compound & symmetry & case & theory & remark & VBM depth below vacuum [eV] & experiment \\
\hline
GeS & R3m & (11-20) surface, 15.0 Å film & DFT (PBEsol) & - & 4.79 & GeS (orthorhombic layered, Pnma): ionisation energy 5.74 eV (XPS) \\
WSTe & No. 164 & two-dimensional crystal, 5 ML & DFT-LDA & doubtful & 5.19 & - \\
BaHCl (barium hydride chloride) & - & (100) surface slab, film thickness ~9 Å & DFT (PBEsol) & - & 4.80 & - \\
GaAlO$_3$(11$\bar{2}$0) & No. 161 & film thickness 4.9 Å & PBE+D3 & - & 6.76 & - \\
Ge (germanium) & - & (111) surface plane, 13.3-Å-thick slab passivated with hydrogen & DFT (PBEsol) & - & 4.43 & - \\
orthorhombic germanium(II) selenide & - & two-dimensional crystal, 2 ML & HSE06@PBE & - & 4.77 & GeSe (orthorhombic layered, Pnma): ionisation energy 5.48 eV (XPS) \\
3R-copper indium oxide(11$\bar{2}$0) & - & film thickness 6.7 Å & HSE06 hybrid DFT & - & 5.40 & - \\
In$_6$P$_3$SbAs$_2$(10$\bar{1}$0) & No. 157 & film thickness 19.2 Å & PBE+D3(BJ) & - & 4.66 & - \\
HfSiC$_2$(11$\bar{2}$0) & No. 160 & film thickness 8.3 Å & PBE0@PBE & - & 4.54 & - \\
Al5P3As2 & Imm2 & (100) surface, 4.0 Å film & r2SCAN meta-GGA & - & 6.14 & - \\
InSb (indium monoantimonide) & - & (110) surface plane, film thickness 9.2 Å & HSE03 & - & 4.84 & ionisation energy 4.77 eV (single crystal, (110) face, 300 K, p-type, 5e14 cm-3, photoelectric emission) \\
ordered Sn$_{0.5}$Ge$_{0.5}$S$_{0.5}$Se$_{0.5}$(110) & No. 26 & film thickness 11.7 Å & DFT (PBEsol) & - & 4.89 & - \\
epsilon-bismuth trioxide(001) & - & film thickness 11.2 Å & DFT (PBE) & - & 5.53 & - \\
rock-salt aluminium nitride(110) & - & film thickness 22.9 Å & PBE0@PBE & - & 5.88 & AlN (P63mc): ionisation energy 9.5 eV (air-exposed epitaxial film, unchanged after sputter and anneal, synchrotron ARUPS) \\
InGaNAs & P3m1 & (11-20) surface, 3.7 Å film & DFT (PBE) & - & 5.13 & - \\
NaSnP(11$\bar{2}$0) & No. 186 & film thickness 5.9 Å & DFT (PBE) & - & 4.20 & - \\
CsGaS2-mC16 & C2/c & (001) surface, 5.5 Å film & vdW-DF-cx & - & 5.01 & - \\
BiTeI (bismuth tellurium iodide) & No. 156 & two-dimensional crystal, 1-layer & PBEsol+D3(BJ) & doubtful & 5.80 & - \\
ordered Sn$_{0.5}$Si$_{0.5}$O$_2$(100) & No. 113 & film thickness 9.1 Å & PBE0@PBE & - & 9.10 & - \\
HfSnO4 & Cmmm & (100) surface, 13.4 Å film & rSCAN & - & 7.83 & - \\
HfSn$_2$Se$_6$ & No. 12 & two-dimensional crystal, 2 ML & PBE+D3(BJ) & - & 5.81 & - \\
Bi3SbTe6 & - & neutral Te vacancy (site 1 of 6) in a sheet, 20-atom cell & optB88-vdW & - & 4.97 & - \\
ordered Sn$_{0.5}$Ge$_{0.5}$S$_{0.5}$Se$_{1.5}$ & No. 8 & two-dimensional crystal, 4 ML & revPBE+D3(BJ) & doubtful & 5.91 & - \\
ordered Si$_{0.5}$Ge$_{0.25}$Sn$_{0.25}$(11$\bar{2}$0) & No. 160 & 6.1-Å-thick slab passivated with hydrogen & r2SCAN meta-GGA & - & 4.90 & - \\